Task: estimate the r2SCAN result for NbAs (No. 109) (ε_[110] = -2.25%, uniaxial).
Answer: volume 17.4 Å³ per atom
When unstrained NbAs (I41md) is measured, the volume is 17.39 Å³/atom (diffraction).

Q: What does rev-vdW-DF2 give for TiSeS4 (P2/m) (-2.4% biaxial strain in the (100) plane)?
A: The median energy of the optical transitions is 2.069 eV, the energy relative to the unstrained cell is 12.42 meV/atom and the mean in-plane stress, positive in tension is -4.114 GPa.

Task: estimate the HSE06 result for Li4Au3Sb (No. 139).
Answer: calculated band gap 0.00 eV

Q: What does AK13 give for chalcopyrite CuInTe2?
A: The calculated band gap is 0.73 eV.
Experimentally, CuInTe2 (I-42d) has a band gap of 0.95 eV.

Task: estimate the M06-SX result for Cd5HgS3Te3 (No. 8) (biaxially strained by -0.8% in the (001) plane).
Answer: calculated band gap 1.13 eV

Task: estimate the r2SCAN result for Zr3Co2Cu (P4/mmm).
Answer: volume 16.3 Å³ per atom

Q: What does r2SCAN-L give for WPt5Pd2 (No. 69) (remark: doubtful: it includes the strain energy of another functional's geometry)?
A: The energy of formation is -0.14 eV per atom.

Q: What does vdW-DF2 give for Hf3Fe4Ga (No. 166)?
A: The density of states within about 0.2 eV of the Fermi level is 0.935 states/eV per atom.